Q: What does DFT-LDA give for Ga3AlCd2Se8 [C2] (remark: doubtful: it includes the strain energy of another functional's geometry)?
A: The formation energy is -0.63 eV/atom.

Q: What does DFT (PBEsol) give for TiWSi2(100) surface [Imm2] (7.7 Å thin film)?
A: The density of states within about 0.2 eV of the Fermi level is 0.550 states/eV per atom.

Task: estimate the DFT (PBEsol) result for Sn replacing Ga (Sn(Ga)) in AlGaYN3 [Cc] (doped with 25% tin).
Answer: lattice constant a 10.37 Å, lattice constant b 5.840 Å, lattice constant c 5.170 Å, mean distance from the doped site to its 4 nearest neighbours 2.058 Å and change in volume per atom 2.509 %

Task: estimate the r²SCAN+D3(BJ) result for ZnGeCl6 [C2] (remark: doubtful).
Answer: mean electron effective mass 1.99 m_e

Q: What does DFT (PBE) give for AgAl3(111) surface [Pm-3m] (14.1 Å thin film)?
A: The calculated band gap is 0.00 eV.

Task: estimate the PBE+D3 result for Bi replacing Te (Bi(Te)) in wurtzite MgTe [P6_3mc] (-0.5% biaxial strain in the (0001) plane, 1/18 doping).
Answer: net spin moment of the cell 1 μB and largest spin moment on one atom 0.512 μB

Q: What does DFT (PBEsol) give for a neutral Ge vacancy defect (v(Ge)) in GeSi4 [C2] (supercell of 30 atoms, under germanium-rich conditions)?
A: The formation energy is 3.59 eV.

Task: estimate the SCAN result for Zn replacing Pt (Zn(Pt)) in PdPtSi2 [Pmc2_1] (doped with 25% zinc).
Answer: density of states within about 0.4 eV of the Fermi level 0.275 states/eV per atom

Q: What does DFT (PBE) give for AlAgCo4Ti2 [Cmmm]?
A: The density of states within about 0.2 eV of the Fermi level is 0.442 states/eV per atom.

Task: estimate the PBEsol0 result for a neutral H interstitial in rock-salt CsCl [Fm-3m] (32-atom cell).
Answer: calculated widest gap near the Fermi level 4.779 eV, calculated gap between filled and empty levels 4.779 eV, net spin moment of the cell 1 μB and largest spin moment on one atom 0.357 μB
As measured, undoped CsCl (CsCl type, Pm-3m) has a band gap of 8.3 eV (mostly low-temperature values).

Q: What does r²SCAN+rVV10 give for CoP2 [P2_1/c]?
A: The volume is 12.8 Å³/atom.

Q: What does SCAN give for a (001)-oriented film of TiSi2 (approximately 9 Å thick, with Hf on the outermost Ti sites)?
A: The calculated band gap is 0.00 eV.

Task: estimate the DFT (PBE) result for ZrO2 [P42/nmc].
Answer: elastic constant C44 8.92 GPa and Poisson's ratio (Hill average) 0.369
In experiments on ZrO2 (P42/nmc), the Poisson's ratio is 0.32 (tetragonal, ceramic).

Task: estimate the DFT (PBE) result for Ni4CdZnO8 [I-4m2].
Answer: density of states within about 0.4 eV of the Fermi level 0.489 states/eV per atom, spin polarisation near the Fermi level 82.82 % and largest spin moment on one atom 0.772 μB

Q: What does DFT-LDA give for the (001) surface of Ni2Cu3 [C2/m] (3.9 Å film)?
A: The density of states within about 0.2 eV of the Fermi level is 1.926 states/eV per atom.

Task: estimate the DFT (r2SCAN) result for the (001) surface of tetragonal BaO2 [I4/mmm] (10.1 Å film).
Answer: surface energy 0.34 J/m2

Task: estimate the GLLB-SC result for a two-dimensional crystal of InS [P6_3/mmc] (4-layer slab).
Answer: calculated smallest direct gap 2.075 eV
In the lab, bulk InS (orthorhombic, Pnnm) shows a smallest direct gap of 2.58 eV (single crystal, 10 K, optical absorption).

Task: estimate the HSE06@PBE result for Ga2GeSiO7 [Cm].
Answer: calculated band gap 4.23 eV

Task: estimate the DFT (PBE) result for a (111) film of PtNi3 (about 8 Å thick, with Fe for the outermost Pt).
Answer: net magnetic moment 0.93 μB/atom

Q: What does DFT (PBEsol) give for GaInN2(11-20) surface [P3m1] (6.7 Å thin film)?
A: The electron affinity is 4.62 eV.

Q: What does DFT (PBE) give for Al3Ga2InN6 [Cm]?
A: The lattice constant a is 11.86 Å, the lattice constant b is 3.224 Å and the lattice constant c is 7.695 Å.

Task: estimate the DFT (PBE) result for the (110) surface of zinc-blende ZnSe [F-43m] (17.9 Å film) (remark: doubtful: it includes the strain energy of another functional's geometry).
Answer: surface energy 0.38 J/m2
In experiments on it, the surface energy is 0.6 J/m² ((110) face, fracture energy, fracture experiments).

Q: What does SCAN give for Bi substituting for Sn (next to 4 Sn) in SiSn [P3m1] (1 in 12)?
A: The density of states within about 0.4 eV of the Fermi level is 0.217 states/eV per atom.

Q: What does DFT (PBE) give for CuLi2Ge(110) surface [F-43m] (6.4 Å thin film)?
A: The density of states within about 0.2 eV of the Fermi level is 0.413 states/eV per atom.